DFT-r2SCAN gives hexagonal dichromium nitride (pressure: 4 GPa) an average volume per atom of 9.5 Å3/atom. In experiments on Cr2N (P-31m) at ambient pressure, the volume is 9.97 Å³/atom (diffraction).
MACE-MPA-0 (machine-learned potential) gives ZrAu3 (Pmmn) ((010) plane strained biaxially by +3%) an average volume per atom of 19.0 Å3/atom.
DFT-r2SCAN gives W7Co6 (R-3m) (+2.4% biaxial strain in the (10-10) plane) an average volume per atom of 13.4 Å3/atom.
DFT-r2SCAN predicts that Al2Ga3N3As2 (C2) ((001) plane strained biaxially by +3%) has an average volume per atom of 15.2 Å3/atom.
MACE-MPA-0 (machine-learned potential) predicts that Ag5Zn3 (P2/m) has an average volume per atom of 16.7 Å3/atom.
DFT-r2SCAN predicts that TaNiPt (C2/m) has an average volume per atom of 14.8 Å3/atom.
EAM (force field) predicts that Pd5Al3 (Cmmm) (remark: doubtful: it relaxed to a cell whose proportions differ from the given one's by over 8%) has an average volume per atom of 15.4 Å3/atom.
DFT-r2SCAN predicts that MoFe3B4 (Pm) has an average volume per atom of 8.9 Å3/atom.
DFT-PBEsol gives Mg2Zn3Se3Te2 (R3m) an average volume per atom of 26.2 Å3/atom.
DFT-r2SCAN predicts that Ru (ruthenium metal) (Fm-3m) has an average volume per atom of 13.6 Å3/atom. In the lab, Ru (P63/mmc) shows a volume of 13.55 Å³/atom (diffraction).
DFT-PBEsol gives Mg6OsS6O2 (I4/mmm) an average volume per atom of 16.6 Å3/atom.
DFT-PBEsol predicts that PtSn4-type IrSn4 (+2% [001] uniaxial strain) has an average volume per atom of 22.9 Å3/atom. In experiments on unstrained IrSn4 (I41/acd), the volume is 22.66 Å³/atom (diffraction).
AM05 predicts that ZrNi2In5 (I4/mmm) has an average volume per atom of 18.3 Å3/atom.
DFT-r2SCAN predicts that CdHgS2 (Pna2_1) has an average volume per atom of 25.7 Å3/atom.
DFT-r2SCAN gives SrAlGeH (P3m1) (-1% biaxial strain in the (10-10) plane) an average volume per atom of 19.1 Å3/atom.
DFT-r2SCAN predicts that HfTiSiGe (P2_1/m) ((001) plane strained biaxially by +1.6%) has an average volume per atom of 16.7 Å3/atom.